PET-OMat-S (machine-learned potential) gives CuAu-ordered Ga2SbAs in P-4m2 (+1% biaxial strain in the (001) plane, other dimensions held) (remark: without LO-TO splitting) a highest phonon wavenumber at q = 0 (without LO–TO splitting) of 225 cm⁻¹.

MACE-MPA-0 (machine-learned potential) gives AgNO₃ in R3̄c (remark: without LO-TO splitting) a highest phonon wavenumber at q = 0 (without LO–TO splitting) of 1234 cm⁻¹.

DFT-PBEsol gives LaCuOS in P4/nmm (remark: without LO-TO splitting) a highest phonon wavenumber at q = 0 (without LO–TO splitting) of 464 cm⁻¹.

DFT-PBE predicts that GaAl₃P₂Sb₂ in P4̄m2 (remark: without LO-TO splitting) has a highest phonon wavenumber at q = 0 (without LO–TO splitting) of 389 cm⁻¹.

EAM (force field) predicts that FeCu in P4/mmm (remark: doubtful: it relaxed to a cell whose proportions differ from the given one's by over 8%; without LO-TO splitting) has a highest phonon wavenumber at q = 0 (without LO–TO splitting) of 277 cm⁻¹.

DFT-r2SCAN predicts that L21 Rh₂CuSn ((001) biaxial strain, ε_∥ = +3.6%, ε_⊥ = 0) (remark: without LO-TO splitting) has a highest phonon wavenumber at q = 0 (without LO–TO splitting) of 178 cm⁻¹.

SevenNet-l3i5 (machine-learned potential) gives RuNbN₂ in P4/mmm (remark: without LO-TO splitting) a highest phonon wavenumber at q = 0 (without LO–TO splitting) of 300 cm⁻¹.

DFT-PBEsol gives zincblende SiGe in F4̄3m (remark: without LO-TO splitting) a highest phonon wavenumber at q = 0 (without LO–TO splitting) of 410 cm⁻¹. Experimentally, Si0.5Ge0.5 (diamond-type random alloy, Fd-3m) has a highest zone-centre phonon of 490 cm⁻¹ (film, 300 K, Raman scattering).

DFT-PBEsol gives rocksalt TiN (+1% strain along [110], no Poisson relaxation) (remark: without LO-TO splitting) a highest phonon wavenumber at q = 0 (without LO–TO splitting) of 535 cm⁻¹.

Tersoff (force field) predicts that wurtzite GaN (+1.5% uniaxial strain parallel to [112̄0]) (remark: without LO-TO splitting) has a highest phonon wavenumber at q = 0 (without LO–TO splitting) of 782 cm⁻¹. As measured, unstrained GaN (P63mc) has a highest zone-centre phonon of 692 cm⁻¹ (300 K, inelastic x-ray scattering).

DFT-PBE gives cubic ReO₃ in Pm3̄m (remark: without LO-TO splitting) a highest phonon wavenumber at q = 0 (without LO–TO splitting) of 688 cm⁻¹.

SevenNet-l3i5 (machine-learned potential) predicts that BiSbTe₃ in Cc (remark: without LO-TO splitting) has a highest phonon wavenumber at q = 0 (without LO–TO splitting) of 140 cm⁻¹. In the lab, BiSbTe3 (alloy, R-3m) shows a highest zone-centre phonon of 155.5 cm⁻¹ (Raman).

PET-OMat-S+D3(BJ) (machine-learned potential) predicts that WMoS₂Se₂ in P6̄m2 ((0001) biaxial strain, ε_∥ = +3%, ε_⊥ = 0) (remark: without LO-TO splitting) has a highest phonon wavenumber at q = 0 (without LO–TO splitting) of 438 cm⁻¹.

DFT-PBEsol gives rutile SnO₂ in P4₂/mnm (-0.8% (001) biaxial strain) (remark: without LO-TO splitting) a highest phonon wavenumber at q = 0 (without LO–TO splitting) of 747 cm⁻¹. When unstrained SnO2 (rutile, P42/mnm) is measured, the highest zone-centre phonon is 782 cm⁻¹ (single crystal, B2g).

DFT-PBEsol predicts that AgNaCl2 in R-3m (remark: without LO-TO splitting) has a highest phonon wavenumber at q = 0 (without LO–TO splitting) of 186 cm⁻¹.

PBE+D3(BJ) gives GaAlP₂ in R3m (remark: without LO-TO splitting) a highest phonon wavenumber at q = 0 (without LO–TO splitting) of 447 cm⁻¹.